Al4Sb2O9 (space group P321)
functional: r²SCAN
formation energy: -2.67 eV/atom

La2TeI2 (space group P-3m1)
functional: r²SCAN+D4
density: 5.56 g/cm³
energy above competing phases: -6 meV/atom
states at Fermi level: 0.53 per eV per atom

Ho2CoGe6 (space group Amm2, orthorhombic)
functional: PBEsol, at 300 K with vibrations
volume at 300 K with vibrations by PBEsol: 18.63 Å³ per atom

tau-zirconium hydrogen phosphate
functional: r²SCAN
volume: 13.3 Å³/atom

RhBe3 (space group P-3m1, trigonal)
functional: linear response in r²SCAN
electron-phonon coupling λ: 0.53

KCuO2 (space group Cmcm)
functional: r²SCAN
theoretical band gap: 1.27 eV

half-Heusler LiCdP (space group F-43m)
functional: PBEsol
density: 4.54 g/cm³

LiBiO2 (space group Pmn21, orthorhombic)
functional: r²SCAN
hole mass in the heaviest direction: 28.66 mₑ
holes' distance to the next band at their edge: 0.00 eV
electrons' least distance to the next band, among the states near their edge: 0.00 eV
holes' least distance to the next band, among the states near their edge: 0.00 eV

Pt3CuAs8 (space group R-3, rhombohedral)
functional: r²SCAN
volume: 18.0 Å³/atom

CsCl-type CaPd (space group Pm-3m, cubic)
functional: r²SCAN
share of sunlight that a flat surface absorbs: 31 %
plasmonic quality −ε1/ε2 at 800 nm: 1.36
reflectance at 800 nm: 78 %
transmittance of daylight through a film 10 nm thick: 50 %
contrast of the reflectance between polarisations at 800 nm: 0 points
ratio of the second-greatest to the greatest of the three principal plasma energies: 1

cubic yttrium oxyfluoride (space group F-43m, cubic)
functional: HSE06
theoretical band gap: 7.55 eV
measured: YOF (R-3m): band gap 7.2 eV (powder)

La3ONSe2 (space group C2/m, monoclinic)
functional: a calculation of effective masses (r²SCAN on HSE06's structure, without spin-orbit coupling)
hole mass in the lightest direction: 2.26 mₑ
hole mass in the heaviest direction: 5.90 mₑ
holes' distance to the next band at their edge: 0.28 eV
electrons' least distance to the next band, among the states near their edge: 0.24 eV
holes' least distance to the next band, among the states near their edge: 0.08 eV
distance from the electrons' edge to the other spin's: 0.00 eV

Rb2Zn4As3H (space group P-3m1, trigonal)
functional: r²SCAN+D3
volume: 22.8 Å³/atom

ThSbTe (space group Immm, orthorhombic)
functional: r²SCAN+D4
theoretical least direct gap: 0.11 eV

Cs2ZrF6 (space group P-3m1)
functional: r²SCAN
electronic permittivity: 2.25
lowest optical vibration: 57 cm⁻¹
highest vibration at Γ, with the longitudinal shift: 568 cm⁻¹
largest principal refractive index: 1.51
largest principal Born charge of Zr: 4.57 e

KBe2F5 (space group P321)
functional: r²SCAN+rVV10
density: 2.53 g/cm³
energy above competing phases: 5 meV/atom
cohesive energy: 5.09 eV/atom

Na2Li2HfTe4 (space group C2/m, monoclinic)
functional: r²SCAN
static dielectric constant: 26.3

zinc iodate (Zn(IO3)2) (space group P21, monoclinic)
functional: r²SCAN
largest coupling of a longitudinal thickness vibration: 39.9 %
largest longitudinal piezoelectric strain coefficient: 43.8 pC/N
largest longitudinal piezoelectric stress coefficient: 1.32 C/m²
largest transverse coefficient e31,f of a clamped film: 0.36 C/m²
largest longitudinal piezoelectric voltage coefficient: 435.8 mV m/N
largest harvesting figure e31,f²/ε: 1.3 GPa

CsAgCl2 (space group R-3m, rhombohedral)
functional: r²SCAN
formation energy: -1.38 eV/atom

Pb2BeO3 (space group R32, rhombohedral)
functional: r²SCAN
theoretical least direct gap: 3.39 eV

TeSeO4 (space group P42/m, tetragonal)
functional: r²SCAN
net magnetic moment: 0.00 μB/atom

RbInTe2 (space group I4/mcm, tetragonal)
functional: r²SCAN+rVV10
hole mass in the heaviest direction: 1.10 mₑ
holes' distance to the next band at their edge: 0.40 eV
electrons' least distance to the next band, among the states near their edge: 1.80 eV
holes' least distance to the next band, among the states near their edge: 0.00 eV

Sr3TiNb4O15 (space group P4bm)
functional: r²SCAN
net magnetic moment: 0.00 μB/atom

Li2ZnMo2N4 (space group P63mc, hexagonal)
functional: r²SCAN
formation energy: -0.63 eV/atom

Li5Ni3N3 (space group P-62m, hexagonal)
functional: r²SCAN+rVV10
net magnetic moment: 0.00 μB/atom

Na2Li4Br3Cl3 (space group P3m1, trigonal)
functional: r²SCAN
density: 2.45 g/cm³
energy above competing phases: 47 meV/atom
cohesive energy: 3.24 eV/atom

LiCaTl (space group P-6m2, hexagonal)
functional: r²SCAN
net magnetic moment: 0.00 μB/atom

CaGeP2 (space group I-42d, tetragonal)
functional: r²SCAN
net magnetic moment: 0.00 μB/atom

BaNi2Sb2 (space group I4/mmm)
functional: r²SCAN+rVV10
volume: 22.5 Å³/atom

TiMo (space group P4/nmm, tetragonal)
functional: r²SCAN
density: 7.35 g/cm³
cohesive energy: 5.23 eV/atom
states at Fermi level: 0.795 per eV per atom

CuAuBe2 (space group Fm-3m, cubic), element: Au
functional: a learned potential, harmonic, on a structure that the potential relaxed and DFT didn't
lowest optical phonon at Γ (negative if imaginary) by a learned potential: 144 cm⁻¹
highest phonon at Γ without the LO shift by a learned potential: 379 cm⁻¹
lowest phonon among the waves that double the cell (negative if imaginary) by a learned potential: 66 cm⁻¹
most imaginary phonon (negative, or 0 if there is none) by a learned potential: 0 cm⁻¹
top of the phonon spectrum by a learned potential: 416 cm⁻¹
mean phonon frequency by a learned potential: 247 cm⁻¹

rubidium metaarsenite (RbAsO2) (space group Pbcm, orthorhombic)
functional: r²SCAN
volume: 19.9 Å³/atom
measured: volume 19.13 Å³/atom (diffraction)